First-principles data

## VTaSi2 (vanadium tantalum silicide) (Pmmm)
GGA-PBE results
atomic volume: 14.4 A^3/atom

## cinnabar (mercuric sulfide) (P3221)
DFT-LDA results
atomic volume: 21.9 A^3/atom
measured: volume = 23.55 Å³/atom (diffraction)

## PbSnSTe (C2/m), +1% [010] uniaxial strain
DFT-LDA results
atomic volume: 27.4 A^3/atom

## RhCd (P63/mmc)
GGA-PBEsol results
atomic volume: 19.5 A^3/atom

## Na2GaBC2 (P-6m2)
PET-MAD-S 1.6 (machine-learned potential) results
atomic volume: 12.5 A^3/atom

## FeCuB (Fdd2)
GGA-PBE results
atomic volume: 10.0 A^3/atom

## ordered AgIn0.5Ga0.5O2 (P-6m2)
MACE-MPA-0 (machine-learned potential) results
atomic volume: 14.0 A^3/atom

## ordered Hf0.5Ti0.5SiO4 (I-4m2)
GGA-PBE results
atomic volume: 10.5 A^3/atom

## LaNaO2 (R-3m)
GGA-PBEsol results
atomic volume: 19.8 A^3/atom

## CsNaTe (cesium sodium telluride) (P4/nmm)
PET-OMAD-S (machine-learned potential) results
atomic volume: 39.0 A^3/atom

## Ta3AlC2 MAX phase, -2.25% [0001] uniaxial strain
SevenNet-l3i5 (machine-learned potential) results
atomic volume: 13.3 A^3/atom
measured: unstrained Ta3AlC2 (P63/mmc): volume = 13.32 Å³/atom (293 K, diffraction)

## Dy-Y-Mn-Pt compound DyY2Mn9Pt2 (C2/m)
GGA-PBE results
atomic volume: 16.1 A^3/atom

## HfTi2Mo3N6 (hafnium titanium molybdenum nitride) (P3m1)
DFT-LDA results
atomic volume: 9.8 A^3/atom

## CsNaS (P4/nmm)
r²SCAN results
atomic volume: 30.4 A^3/atom
measured: volume = 30.43 Å³/atom (diffraction)

## ordered Si0.5Ge2.5N4 (Pm)
SevenNet-0 (machine-learned potential) results
atomic volume: 12.3 A^3/atom

## cubic BZO
PET-OMat-S (machine-learned potential) results
atomic volume: 15.2 A^3/atom
measured: volume = 14.73 Å³/atom (diffraction)

## NaCl-type copper(II) oxide, pressure: 8 GPa
GGA-PBE results
atomic volume: 9.2 A^3/atom
measured: CuO (C2/c) at ambient pressure: volume = 10.13 Å³/atom (diffraction)

## HfMo5CN5 (P3m1), -0.75% biaxial strain in the (0001) plane
PET-MAD-S 1.6 (machine-learned potential) results
atomic volume: 10.3 A^3/atom

## niobium phosphide (Fm-3m)
r²SCAN results
atomic volume: 16.3 A^3/atom

## Sn2Ge2TeO (P4mm)
GGA-PBE results
atomic volume: 23.1 A^3/atom

## ordered AlAs0.25Sb0.75 (Cmmm)
LAK results
atomic volume: 21.4 A^3/atom

## IrNi3Si8 (iridium nickel silicide) (R-3m), biaxially strained by +2.4% in the (0001) plane
GGA-PBE results
atomic volume: 14.5 A^3/atom

## CdCl2-type nickel(II) chloride, biaxially strained by -2% in the (0001) plane
DFT-LDA results
atomic volume: 17.6 A^3/atom
measured: unstrained NiCl2 (R-3m): volume = 20.31 Å³/atom (diffraction)

## KBiZr2O6 (potassium bismuth zirconium oxide) (I-42m), pressure: 4.5 GPa
SevenNet-l3i5 (machine-learned potential) results
atomic volume: 13.8 A^3/atom

## L11 PtPd, biaxially strained by -3% in the (0001) plane
MS2 results
atomic volume: 14.3 A^3/atom

## ordered Mg0.5Zn0.5O (R-3m)
DFT-LDA results
atomic volume: 9.4 A^3/atom

## Ag-Cu-Ni-Bi compound AgCuNiBi (F-43m)
DFT-LDA results
atomic volume: 15.9 A^3/atom

## Pt-Ag-Sn compound PtAg3Sn4 (P2/m)
DFT-LDA results
atomic volume: 21.5 A^3/atom

## rock-salt ZrN (Fm-3m)
r²SCAN results
atomic volume: 12.1 A^3/atom
measured: volume = 11.99 Å³/atom (diffraction)

## MgZn3O4 (P3m1), +0.5% biaxial strain in the (0001) plane
DFT-LDA results
atomic volume: 11.6 A^3/atom

## MoReTe4 (molybdenum rhenium telluride) (P-6m2)
PBE+D3(BJ) results
atomic volume: 24.2 A^3/atom

## ordered Cd0.5Zn0.5S0.75Se0.25 (P3m1), biaxially strained by -3% in the (0001) plane
GGA-PBEsol results
atomic volume: 21.9 A^3/atom